Calculated properties

1. layered lithium niobite: DD-RSH-CAM calculated widest gap near the Fermi level 2.652 eV, calculated gap between filled and empty levels 2.652 eV
2. rhombohedral Mg<sub>3</sub>MoO<sub>6</sub> (space group R-3, no. 148): r2SCAN0 calculated widest gap near the Fermi level 4.830 eV, calculated gap between filled and empty levels 4.830 eV
3. orthorhombic SrPb<sub>3</sub>Ti<sub>4</sub>O<sub>12</sub> (space group Amm2, no. 38), tin on the lead site (SnPb) (site 1 of 3), 1-in-6 replacement: DSH calculated widest gap near the Fermi level 3.294 eV, calculated gap between filled and empty levels 3.294 eV
4. rhombohedral CaAgSeCl (space group R-3m, no. 166): vdW-DF-cx calculated widest gap near the Fermi level 1.759 eV, calculated gap between filled and empty levels 1.759 eV
5. trigonal ordered In<sub>0.625</sub>Al<sub>0.375</sub>P<sub>0.625</sub>As<sub>0.375</sub> (space group P3m1, no. 156), selenium on the arsenic site (SeAs) (site 1 of 3), 1-in-9 replacement: TASK calculated widest gap near the Fermi level 1.532 eV, calculated gap between filled and empty levels 0.000 eV
6. tetragonal In<sub>4</sub>N<sub>2</sub>PAs (space group P-42m, no. 111), neutral phosphorus vacancy (VP), 32 atoms per supercell: HSE06 calculated widest gap near the Fermi level 0.612 eV, calculated gap between filled and empty levels 0.000 eV
7. tetragonal WO3 (space group P4/ncc), Rh substituting for W, 12.5% Rh: ωB97X (remark: doubtful: the moment doesn't fit the electron count, so bands are partly filled on this k-mesh) calculated widest gap near the Fermi level 0.603 eV, calculated gap between filled and empty levels 0.000 eV, net spin moment of the cell 2.5 μB, largest spin moment on one atom 1.050 μB; vs experiment: undoped WO3 (monoclinic, P21/c): band gap = 2.8 eV
8. monoclinic In<sub>5</sub>GaN<sub>6</sub> (space group P2, no. 3): HSE06 calculated widest gap near the Fermi level 0.792 eV, calculated gap between filled and empty levels 0.792 eV
9. M'-lutetium tantalate (space group P2/c, no. 13), palladium on the lutetium site (PdLu), 1-in-4 replacement: HISS (remark: doubtful) calculated widest gap near the Fermi level 2.413 eV
10. Fe3Al2Si3 (space group P-1): HSE06 calculated widest gap near the Fermi level 1.063 eV, calculated gap between filled and empty levels 1.063 eV; vs experiment: band gap = 0.18 eV (polycrystal, Arrhenius plot of resistivity)
11. tetragonal zircon BiVO4 (space group I41/amd), In substituting for V, 1 in 6: SCAN+rVV10 calculated widest gap near the Fermi level 2.270 eV, calculated gap between filled and empty levels 0.000 eV
12. hexagonal RbTe (space group P-62m, no. 189): PBEsol calculated widest gap near the Fermi level 0.261 eV, calculated gap between filled and empty levels 0.261 eV
13. triclinic RbSbS<sub>2</sub> (space group P-1, no. 2), neutral native antimony interstitial (Sb<sub>i</sub>), 32 atoms per supercell: LDA calculated widest gap near the Fermi level 0.914 eV, calculated gap between filled and empty levels 0.000 eV
14. monoclinic CdGa<sub>4</sub>Sb<sub>4</sub>Se (space group Cm, no. 8), iodine on the selenium site (ISe), 1-in-4 replacement: r2SCAN calculated widest gap near the Fermi level 0.214 eV, calculated gap between filled and empty levels 0.000 eV
15. monoclinic ordered Hf<sub>0.5</sub>Zr<sub>0.5</sub>SnS<sub>4</sub> (space group C2/m, no. 12): DD-RSH-CAM calculated widest gap near the Fermi level 1.389 eV, calculated gap between filled and empty levels 1.389 eV
16. monoclinic LiInSi<sub>2</sub>O<sub>6</sub> (space group C2/c, no. 15): r2SCAN+rVV10 calculated widest gap near the Fermi level 4.601 eV, calculated gap between filled and empty levels 4.601 eV
17. monoclinic ordered Cd<sub>0.5</sub>Hg<sub>0.125</sub>Zn<sub>0.375</sub>Se (space group Cm, no. 8): HSE06 calculated widest gap near the Fermi level 1.336 eV, calculated gap between filled and empty levels 1.336 eV
18. Li2MnI5 (space group Cm), neutral I vacancy (site 1 of 4), 32-atom cell: HSEsol calculated widest gap near the Fermi level 2.029 eV, net spin moment of the cell 17 μB, largest spin moment on one atom 4.380 μB
19. cubic CsRbHgTe (space group F-43m, no. 216), neutral rubidium vacancy (VRb), 32 atoms per supercell: HSE06 calculated widest gap near the Fermi level 1.318 eV, calculated gap between filled and empty levels 0.378 eV, net spin moment of the cell 1 μB, largest spin moment on one atom 0.183 μB
20. monoclinic Cs<sub>5</sub>H<sub>4</sub>Br (space group C2/m, no. 12): DSH calculated widest gap near the Fermi level 5.612 eV, calculated gap between filled and empty levels 5.612 eV
21. cotunnite-type calcium fluoride: DD-r2SCANH calculated widest gap near the Fermi level 13.11 eV, calculated gap between filled and empty levels 13.11 eV; vs experiment: CaF2 (Fm-3m): band gap = 12.1 eV
22. monoclinic CsPbAs (space group Cm, no. 8), barium on the cesium site (BaCs), 1-in-12 replacement: HSE06 calculated widest gap near the Fermi level 0.833 eV, calculated gap between filled and empty levels 0.000 eV
23. rhombohedral ordered W<sub>0.5</sub>Mo<sub>0.5</sub>STe (space group R3m, no. 160), antimony on the molybdenum site (SbMo), 1-in-4 replacement: PBEsol (remark: doubtful: the moment doesn't fit the electron count, so bands are partly filled on this k-mesh) calculated widest gap near the Fermi level 0.241 eV, calculated gap between filled and empty levels 0.000 eV
24. monoclinic InGa<sub>4</sub>AlSb<sub>6</sub> (space group Pm, no. 6), neutral indium-on-gallium antisite defect (InGa) (site 1 of 4), 24 atoms per supercell: HSE12s calculated widest gap near the Fermi level 0.775 eV, calculated gap between filled and empty levels 0.775 eV